First-principles data

Compound & Space group & Case & Method & Result & measured \\
\hline
CLYC (Cs2LiYCl6) & - & pressure: 1.5 GPa & HSE03 & computed minimum direct band gap 6.072 eV & Cs2LiYCl6 (Fm-3m) at ambient pressure: band gap 7.5 eV (estimate from optical spectroscopy) \\
Mn2Ta2O7 & Fd-3m & spins alternating (001) planes & DFT-PBEsol & largest atomic spin magnetic moment 4.644 Bohr magnetons; ΔE vs. FM start -22.09 meV per Mn atom & - \\